Simulation summary

- O4Sn2Ti (space group P4_2/mbc, #135): HSE06 hybrid DFT theoretical widest gap near the Fermi level 1.970 eV, theoretical gap between filled and empty levels 1.970 eV; vs experimental value: optical gap = 1.5 eV (roughly, the onset of the photovoltage, at an unstated temperature, by surface photovoltage spectroscopy, on a powder)
- Ti2Mo2CN3 (space group P3m1), Sn substituting for Ti (next to 3 C and 3 N), 1 in 8: DFT (PBEsol) substitution energy 5.39 eV